DFT results

LDA+U predicts that Cs2NpCl6 (Fm-3m, #225) has a total magnetic moment per atom of 0.33 μB/atom.
r2SCAN-L predicts that Fe4Ni2InGa (P-4m2, #115) (at the lattice parameters of Fe4Ni2AlGa) has a total magnetic moment per atom of 1.23 μB/atom.
DFT (PBEsol) gives Co3AgCu2Au2 (R3m, #160) a total magnetic moment per atom of 0.65 μB/atom.
DFT (PBEsol) predicts that ZrNi2Cu (I4/mmm, #139) (at the lattice parameters of ZrPd2Cu) has a total magnetic moment per atom of 0.00 μB/atom.
DFT (r2SCAN) gives tetrataenite (FeNi) (P = 8 GPa) a total magnetic moment per atom of 1.72 μB/atom. As measured, FeNi (alloy, Fm-3m) at ambient pressure has a saturation moment per atom of 1.64 μB (magnetic induction).
LDA+SOC gives Fe5Pb (P-3m1) a total magnetic moment per atom of 1.94 μB/atom.
DFT (r2SCAN) gives TaFe4Au (F-43m, #216) a total magnetic moment per atom of 1.50 μB/atom.
PBEsol+SOC predicts that CoNi6AgAl8 (Cmmm, #65) has a total magnetic moment per atom of 0.02 μB/atom.